Calculations on SnBaS₂ (P2₁/c) with PBE0 yield a computed least direct gap of 3.02 eV. In experiments on it, the band gap is 2.4 eV (monoclinic).
With HSE06, corrected for spin-orbit coupling, we obtain for PbCsI₂Br (Pnma) a computed least direct gap of 1.33 eV.
Calculations on crocoite (lead chromate) with HSE06 yield a computed least direct gap of 3.19 eV. Measurements on it find a band gap of 2.3 eV (monazite, monoclinic P21/n, optical absorption).
Calculations on CdBiO₂Cl (P2₁/m) (on the r2SCAN+rVV10 structure) with QSGW with the vertex yield a computed least direct gap of 5.27 eV.